Compound	Space group	Case	Theory	Remark	Compression modulus [GPa]	measured
hexagonal Li₃P	P6₃/mmc, hexagonal	ε_biax = +2% in the (112̄0) plane	GGA-PBEsol	-	36	Li3P (hexagonal Na3As-type, P63/mmc): bulk modulus 30 GPa (powder, 300 K, XRD pressure-volume data)
CuAu-ordered Ga₀.₅Al₀.₅As	-	-	GGA-PBEsol	-	71	-
NaGe₃	Pm3̄m, cubic	-	PBE+D3(BJ)	-	55	-
NbHfC₂	P4/mmm, tetragonal	(1,1) superlattice	PET-OMAD-S (machine-learned potential)	-	254	-
W2PtAl5	P4/mmm	-	GGA-PBEsol	-	173	-
zinc-blende AlSb	-	+3.6% shear deformation between [001] and [110]	GGA-PBEsol	-	54	unstrained AlSb (zincblende, F-43m): bulk modulus 58 GPa
ordered Mg₀.₂₅Cd₀.₇₅Ag	Im3̄m, cubic	-	PET-OMAD-S (machine-learned potential)	-	84	-
CdTl₂Ca₃	P3̄m1, trigonal	-	LDA	-	43	-
cubic CoSe2	Pa-3	-	PET-OMAD-S (machine-learned potential)	-	123	-
B1 CaO	-	-	PET-OMAD-S (machine-learned potential)	-	110	bulk modulus 111 GPa (halite, static compression)
ZrHfCN	P3m1, trigonal	-	GGA-PBEsol	-	249	-
NaCl-type SnAs	-	-	GGA-PBEsol	-	74	-
zinc-blende HgTe	-	external pressure of 6 GPa	GGA-PBEsol	-	71	HgTe (F-43m) at ambient pressure: bulk modulus 42.2 GPa (quoted from Landolt-Börnstein)
B2 TlMg	Pm3̄m, cubic	-	LDA	-	44	-
AlGa₂InAs₄	P4̄2m, tetragonal	-	GGA-PBEsol	-	66	-
TiAlN2	I-42d	-	GGA-PBEsol	-	202	-
AgBiS2	R-3m	-	PET-OMAD-S (machine-learned potential)	-	67	-
PbCa₃	Pm3̄m, cubic	-	GGA-PBEsol	-	29	-
4H-Ge	P63/mmc	started as P63/mmc	GGA-PBEsol	-	66	Ge (diamond, Fd-3m): bulk modulus 75 GPa (single crystal, adiabatic)
InI	Cmcm, orthorhombic	external pressure of 3 GPa	GGA-PBEsol	-	37	-
ordered Ga₀.₅Al₀.₅N	R3̄m, rhombohedral	-	PET-MAD-S 1.6 (machine-learned potential)	-	255	-
PdAuInGe	P3m1, trigonal	-	SevenNet-0 (machine-learned potential)	doubtful: it relaxed to a cell whose proportions differ from the given one's by over 8%	91	-
Na₄H₃F	Pm3̄m, cubic	-	GGA-PBE	-	28	-
delafossite CuAlO2	R-3m	-	LDA	-	199	bulk modulus 200 GPa (high-pressure X-ray diffraction)